1. Fr₄OCl₂ [I4/mmm, tetragonal], phosphorus-for-oxygen substitution, 1 out of 5: PBEsol (remark: doubtful: the moment doesn't fit the electron count, so bands are partly filled on this k-mesh) total spin magnetic moment of the cell 1.25 Bohr magnetons, largest atomic spin magnetic moment 0.649 Bohr magnetons
2. Al₆Cu₅Rh [Cmmm, orthorhombic]: PBEsol DOS within ~0.4 eV of EF 0.192 states/eV per atom
3. ZrHf₂S₄Se₂, 2D sheet: HSE06 (remark: doubtful) electron affinity (EA) 4.8 eV
4. AlBa₂ [P-62m, hexagonal]: LDA DOS within ~0.4 eV of EF 1.220 states/eV per atom
5. Cr₂WV [P4/mmm, tetragonal], zirconium-for-tungsten substitution, 1 out of 8: PBEsol (remark: doubtful: the average over energy may be far from the value at the Fermi level itself, and can even change the other way) DOS within ~0.4 eV of EF 0.698 states/eV per atom
6. wolframite-type magnesium tungsten oxide [P2/c, monoclinic], rhodium-for-magnesium substitution, 1 out of 4: PBE0 (remark: doubtful: the run may have ended in a false, metastable or unconverged electronic or spin state) theoretical widest band gap in the vicinity of the Fermi level 1.189 eV, theoretical HOMO-LUMO energy gap ΔEHL 0.000 eV, largest atomic spin magnetic moment 0.677 Bohr magnetons [measured: undoped MgWO4 (wolframite, monoclinic, P2/c): band gap 4.06 eV]
7. Au₂YMg₂ [I4/mmm, tetragonal], copper-for-gold substitution, 1 out of 10: MS0 (remark: doubtful: it includes the strain energy of another functional's geometry) substitutional energy 1.4 eV
8. Nb₇BaO₉ [P4/mmm, tetragonal], sodium-for-niobium substitution (site 1 of 3), 1 out of 14: HSE06 DOS within ~0.4 eV of EF 0.126 states/eV per atom
9. Sr₂KRbI₆ [R3, rhombohedral], tellurium-for-iodine substitution (site 1 of 2), 1 out of 18: MACE-MPA-0+D3(BJ) (machine-learned potential) substitutional energy 2.2 eV
10. GaNiCo₂Y₄ [Pmm2, orthorhombic]: AM05 DOS within ~0.4 eV of EF 0.919 states/eV per atom
11. Au₄CoRu₄ [I4/mmm, tetragonal]: PBEsol ΔEf 0.3 eV/atom
12. CaK₂Br₄ [C2/m, monoclinic], (100) slab, 6.1 Å thick: r²SCAN electron affinity (EA) 1.3 eV
13. MgNi4P2 [P42/mnm], Al substituting for Mg, 1 in 4: r²SCAN lattice parameter along the a axis 6.996 Å, unit-cell edge length c 3.432 Å, ⟨d⟩ from the doped site to its 14 NNs 2.812 Å, volumetric strain based on volume per atom -0.213 %
14. V₂ZrHfC₃N [P2/m, monoclinic]: HSE06 average volume per atom 10 Å³/atom
15. Ga2SSeTe [Cm], (010) surface, 5.8 Å film: HSE06 avg. NN distance rNN 2.308 Å, geometric slab thickness excluding atomic radii 6.427 Å, smallest interatomic separation 2.180 Å
16. Ta₅Si₃ (pentatantalum trisilicide) [Fmmm, orthorhombic]: HSE12s DOS within ~0.4 eV of EF 0.292 states/eV per atom
17. GaSF [P3m1, trigonal], 2D sheet, 1 monolayer: r²SCAN+D3(BJ) (remark: doubtful) IP 7.4 eV
18. Au₆Pd₂Ta [C2/m, monoclinic]: PBEsol ΔEf -0.2 eV/atom
19. ordered Sn₀.₅Si₀.₅O₂ [I4₁md, tetragonal]: PBEsol (remark: doubtful: the cell and its end members may not have kept one structure) energy of mixing ΔE_mix (reference states: SiO₂ and SnO₂, both in space group P42/mnm) 129.2 meV/atom
20. AlPt₂Mn [P4/mmm, tetragonal]: r²SCAN (remark: not the ground state) polycrystalline longitudinal sound velocity 4.710 km/s, shear sound speed (polycrystalline) 2.464 km/s, elastic Debye temperature θD 335.5 K
21. WZrN [P4/nmm, tetragonal], neutral native nitrogen interstitial, 24-atom supercell: r²SCAN DOS within ~0.4 eV of EF 0.653 states/eV per atom
22. CsCl-type CdLu [Pm-3m, cubic], (110) slab, 10.2 Å thick: r²SCAN+SOC surface energy 1.2 J/m²
23. ZnAu₄Ge [Fddd, orthorhombic], neutral germanium on the zinc site, pure-element reservoirs, 36-atom supercell: HSE06 (remark: doubtful: it includes the strain energy of another functional's geometry) formation energy E_f 0.7 eV
24. Fe4Co2Pt5Ni5 [Amm2], Ga substituting for Pt (next to 2 Co, 4 Fe, 2 Ni and 4 Pt), 1 in 10: PBEsol substitutional energy -0.6 eV